Hf₂VCN₂ [No. 156], fixed Ti₂VCN₂ cell by PBE => computed energy gap 0.0 eV
CaLa₂HfO₆ [No. 14] by r²SCAN+rVV10 => computed energy gap 5.1 eV
KH₂OCl [No. 63] by HSE06 => computed energy gap 6.6 eV
HfTiN₂ [No. 187], shear strain of +0.75% between the [112̄0] and [11̄00] directions by PBEsol => computed energy gap 0.0 eV
InS [No. 140] by r²SCAN => computed energy gap 0.4 eV [experiment: InS (Pnnm): band gap = 1.9 eV (single crystal, 300 K, optical measurements)]
rock-salt InN [Fm-3m] by revPBE (remark: doubtful: so small a gap may close between the k-points) => computed energy gap 0.1 eV [experiment: InN (P63mc): band gap = 0.7 eV (approximate)]
Zr₃Ge₃N₈ [No. 146] by PBE0 => computed energy gap 4.2 eV
Sn₂SSe₃ [No. 164], fixed W₂SSe₃ cell by LDA => computed energy gap 0.0 eV
cubic SrTiO3 [Pm-3m], +3% uniaxial strain along [111], other dimensions held by WC => computed energy gap 1.6 eV [experiment: unstrained SrTiO3 (Pm-3m): band gap = 3.2 eV (powder, photoelectrochemical photocurrent spectrum)]
cubic BaTiO3 [Pm-3m] by rSCAN => computed energy gap 2.3 eV [experiment: band gap = 3.41 eV (thermal gap from high-temperature equilibrium conductivity (above 600 C), conductivity minimum vs PO2)]
Na4MoWO8 [F-43m], +2.4% uniaxial strain along [110], other dimensions held by HSE06@PBE => computed energy gap 6.3 eV
WMoO6 [Imma], +1% biaxial strain in the (100) plane by SCAN => computed energy gap 0.4 eV
AgCrS₂ [No. 12] by PBEsol => computed energy gap 0.3 eV
MnCuSb [F-43m] by PBEsol (remark: not the ground state) => computed energy gap 0.0 eV [experiment: band gap = 0 eV (a metal, no gap)]
MgCd₂O₃ [No. 156], P = 16 GPa by WC => computed energy gap 0.2 eV
In₂Al₃N₅ [No. 160], (0001) in-plane biaxial strain of +2%, no out-of-plane cell relaxation by mBJ => computed energy gap 1.8 eV